Simulation summary

According to HSE, La3As2Se (C2/m, #12) has a cell volume per atom of 29.0 Å^3/atom.
According to r²SCAN, Y2PBi (P4/nmm, #129) has a cell volume per atom of 30.7 Å^3/atom.
At the GGA-PBEsol level, CaC2N2Se2 (C2/c, #15) (ε_[010] = +2.4%, uniaxial) shows a minimum optical phonon frequency ω_min at the Γ point (imaginary modes negative) of 36.10 1/cm.
According to LDA, CuAu-ordered Ga0.5Al0.5As (P-4m2, #115) has a cell volume per atom of 22.4 Å^3/atom.
According to mBEEF, NaRhSe2 (R3m, #160) has a cell volume per atom of 20.4 Å^3/atom.
According to GGA-PBEsol, AlB2N2P (I-4m2, #119) (ε_[110] = -1.5%, uniaxial) has a calculated bandgap energy of 0.77 eV.
At the r²SCAN level, θ-Al2O3 (at 6 GPa) shows an a of 11.65 angstrom, a b of 2.884 angstrom, a length of lattice vector c of 5.580 angstrom, a volumetric mass density of 3.723 g/cm³, a mean NN distance of 1.771 angstrom and a min. O–1NN distance of 1.743 angstrom. Experimentally, Al2O3 (C2/m) has a = 11.795, b = 2.91, c = 5.621 Å (powder, diffraction structure refinement, on the paper's own axes). Experimentally, Al2O3 (θ, monoclinic, C2/m) at ambient pressure has a density of 3.56 g/cm³.
According to GGA-PBEsol, ordered KCuSe0.25S0.75 (Imm2, #44) has a bulk modulus K of 46 GPa.